Simulation summary

Formula, Symmetry, System, Functional, Remark, Result, measured
cubic Ge3As4, "I-43d, cubic", lattice fixed to that of Zr3As4, PET-OMat-S (machine-learned potential), -, lowest q = 0 optical phonon frequency ν_opt (minus sign if imaginary) 20.92 cm^-1, -
tetragonal Pt4Pd6LiAg, "I4/mmm, tetragonal", -, r2SCAN+rVV10, -, cell volume per atom 14.8 Å³/atom, -
trigonal Sn2PtS5Se, "P3m1, trigonal", -, DFT-r2SCAN, doubtful: it includes the strain energy of another functional's geometry, E_f -0.46 eV per atom, -
tetragonal SrAu2Si2, "I4/mmm, tetragonal", -, PET-MAD-S 1.6 (machine-learned potential), -, cell volume per atom 19.9 Å³/atom, volume 19.36 Å³/atom (diffraction)